First-principles data

Task: estimate the HSE06 result for GeSe3 (P21/m) (-0.8% biaxial strain in the (001) plane) (remark: doubtful).
Answer: calculated direct band gap 0.512 eV

Q: What does DD-RSH-CAM give for monoclinic indium niobate?
A: The calculated direct band gap is 6.048 eV.

Q: What does PBEsol give for Ba2MnWO6 (I4/mmm) (remark: not the ground state)?
A: The net magnetic moment μ is 0.49 μB per atom.

In experiments on unstrained SiC (R3m), the volume is 10.33 Å³/atom (diffraction).
Task: estimate the EDIP (force field) result for 21H-silicon carbide (P3m1) ((0001) in-plane biaxial strain of +3%).
Answer: average volume per atom 10.8 Å³ per atom

Task: estimate the MACE-MPA-0 (machine-learned potential) result for Mn6ZnSiN2 (P4/mmm).
Answer: lowest Γ-point phonon frequency excluding acoustic modes (imaginary reported as negative) 98.14 cm^-1

Measurements on Mo2FeB2 (P4/mbm) find a density of 8.441 g/cm³ and a = 5.782, c = 3.148 Å (powder).
Task: estimate the PBEsol result for Mo2FeB2 (P4/mbm).
Answer: crystallographic density Dx 8.756 g cm⁻³, nearest-neighbor distance averaged over all atoms 2.114 Å, lattice parameter along the a axis 5.707 Å, cell parameter along the c axis 3.137 Å and ⟨dNN⟩ (Mo site, 6-fold coordination) 2.311 Å

Task: estimate the PBEsol result for KHI2 (R-3m).
Answer: enthalpy of formation -0.88 eV atom⁻¹

Q: What does SevenNet-l3i5 (machine-learned potential) give for L12 InAg3 (+2.4% strain along the [110] axis, no transverse cell relaxation)?
A: The strain energy per atom is 2.771 meV atom⁻¹ and the tension-positive uniaxial stress is 1.850 GPa.

Q: What does SOGGA give for Cu2Ag2Ni3 (C2/m) (remark: doubtful: it includes the strain energy of another functional's geometry)?
A: The enthalpy of formation is 0.12 eV atom⁻¹.

Q: What does MACE-MPA-0+D3(BJ) (machine-learned potential) give for CuBiO2 (P21/m)?
A: The K0 is 54 GPa.

Task: estimate the r²SCAN result for Ta3Si (I-4).
Answer: K0 220 GPa

Q: What does PET-OMat-S (machine-learned potential) give for HgSb2SeSCl2 (Cm) ((100) in-plane biaxial strain of +1%) (remark: doubtful: it relaxed to a cell whose proportions differ from the given one's by over 8%)?
A: The average volume per atom is 31.8 Å³ per atom.

Task: estimate the PET-MAD-S 1.6+D3(BJ) (machine-learned potential) result for C6H2B2F2Se4 (P-1).
Answer: Hill shear modulus 5.43 GPa, Hill-averaged Young's modulus 13.75 GPa and Poisson's ratio (Voigt–Reuss–Hill average) 0.266

Q: What does PET-MAD-S 1.6 (machine-learned potential) give for InYPo2 (R-3m)?
A: The Hill shear modulus is 17.91 GPa, the Hill-averaged Young's modulus is 45.19 GPa, the C11 is 54.90 GPa, the C12 is 15.66 GPa, the C13 is 22.78 GPa and the C33 is 51.83 GPa.

Task: estimate the OFR2 result for ZrHf4Se8Te2 (P3m1).
Answer: density of states within about 0.4 eV of the Fermi energy 0.180 states/eV per atom

Task: estimate the r²SCAN result for FeCeSrBaO6 (F-43m).
Answer: enthalpy of formation -2.79 eV atom⁻¹